DFT results

GaS (space group R-3m) | HSE | computed band gap: 2.4 eV; vs expt.: GaS (3-layer polytype, R-3m): band gap 2.55 eV (film, room-temperature photoluminescence)
ZrO2 (space group C2/m) | HSE | computed band gap: 6.1 eV; vs expt.: ZrO2 (phase not stated): band gap 5.8 eV (gate oxide)
Ba(BrO3)2 (space group Fdd2) | HSE06 with spin-orbit coupling | computed band gap: 6.1 eV
Zr4RuPd (space group P4/mcc) | r²SCAN | computed band gap: 0.0 eV
Nb2O5 (space group C2) | TASK | computed band gap: 2.8 eV; vs expt.: Nb2O5 (amorphous): band gap 3.4 eV
Ta2NbSe2S4 (space group Cm) | r²SCAN+rVV10 | computed band gap: 0.0 eV
Tc3Co (space group P6_3/mmc) | r²SCAN | computed band gap: 0.0 eV
LaTe5 (space group Cmcm) | r²SCAN+D4 | computed band gap: 0.0 eV
ThHf2Co9 (space group R-3m) | r²SCAN | computed band gap: 0.0 eV
Ba2SiO4 (space group I4/mmm) | r²SCAN0 | computed band gap: 5.4 eV
Be2Ge2SbP3 (space group C2) | HSE | computed band gap: 1.1 eV
CaSn4Te5 (space group I4/mmm) | HSE | computed band gap: 0.5 eV
CaY2Te4 (space group C2/m) | HSE | computed band gap: 1.6 eV
Cs3LuI6 (space group C2) | r²SCAN+rVV10 | computed band gap: 4.1 eV
Na2SnS2 (space group Pbcn) | HSE | computed band gap: 2.9 eV
ABW-type RbAlSiO4 | DD-RSH-CAM with spin-orbit coupling | computed band gap: 9.2 eV